[PBEsol] CoFe in R-3m: mean density of states in a window of roughly ±0.2 eV centred on E_F = 1.261 states/eV per atom, Fermi-surface average of v_F = 2.720 10⁵ m/s, degree of spin polarisation around E_F = -35.13 %, highest spin moment of any atom = 2.364 μB; vs measured: CoFe (Pm-3m): ordered moment = 2.9 μB (for Fe, ordered alloy, neutron diffraction and magnetometer)
[WC] Hg4SeSTe2 in P4/mmm: mean density of states in a window of roughly ±0.2 eV centred on E_F = 0.560 states/eV per atom
[revTPSS] face-centered cubic lutetium: mean density of states in a window of roughly ±0.2 eV centred on E_F = 1.450 states/eV per atom, Fermi-surface average of v_F = 3.571 10⁵ m/s
[r2SCAN] marcasite-type nickel diantimonide, -1.5% biaxial strain in the (010) plane: mean density of states in a window of roughly ±0.2 eV centred on E_F = 0.382 states/eV per atom, total energy per atom referenced to zero strain = 6.523 meV per atom, half-trace of the in-plane stress tensor (compression negative) = -3.224 GPa
[PBEsol] La2Co3Cu3 in Pmmm (remark: doubtful): mean density of states in a window of roughly ±0.2 eV centred on E_F = 0.615 states/eV per atom
[revPBE+D3(BJ)] Ba3Ca3InBiO2 in P-4m2 (remark: doubtful): mean density of states in a window of roughly ±0.2 eV centred on E_F = 0.207 states/eV per atom
[LDA] Ni3Cu3In2 in R-3m: mean density of states in a window of roughly ±0.2 eV centred on E_F = 0.535 states/eV per atom
[PBE] MoReS2Se2 in P-6m2: mean density of states in a window of roughly ±0.2 eV centred on E_F = 0.476 states/eV per atom
[WC] FeCo3 in Pm-3m: mean density of states in a window of roughly ±0.2 eV centred on E_F = 1.065 states/eV per atom, degree of spin polarisation around E_F = -63.51 %, highest spin moment of any atom = 2.599 μB
[AM05] RbBr3 in I4/mmm: mean density of states in a window of roughly ±0.2 eV centred on E_F = 1.125 states/eV per atom, Fermi-surface average of v_F = 3.171 10⁵ m/s
[r2SCAN] NbWS2Te2, sheet, -1% biaxial strain in its plane: mean density of states in a window of roughly ±0.2 eV centred on E_F = 0.604 states/eV per atom
[LDA] Ni (nickel): mean density of states in a window of roughly ±0.2 eV centred on E_F = 1.669 states/eV per atom, Fermi-surface average of v_F = 2.840 10⁵ m/s, degree of spin polarisation around E_F = -78.96 %, highest spin moment of any atom = 0.644 μB; vs measured: ordered moment = 0.62 μB (for Ni, neutron scattering)
[rSCAN] Ir7Pt in Cmmm, -1.2% biaxial strain in the (010) plane: mean density of states in a window of roughly ±0.2 eV centred on E_F = 0.938 states/eV per atom
[r2SCAN] fluorite-type CoSi2 in Fm-3m: mean density of states in a window of roughly ±0.2 eV centred on E_F = 0.321 states/eV per atom, Fermi-surface average of v_F = 7.895 10⁵ m/s
[PBE] Cu2ZrP2 in P-3m1, +1.6% biaxial strain in the (0001) plane: mean density of states in a window of roughly ±0.2 eV centred on E_F = 0.134 states/eV per atom, total energy per atom referenced to zero strain = 6.005 meV per atom, half-trace of the in-plane stress tensor (compression negative) = 3.917 GPa
[WC] TaVS2Se2, isolated sheet (remark: doubtful): mean density of states in a window of roughly ±0.2 eV centred on E_F = 0.449 states/eV per atom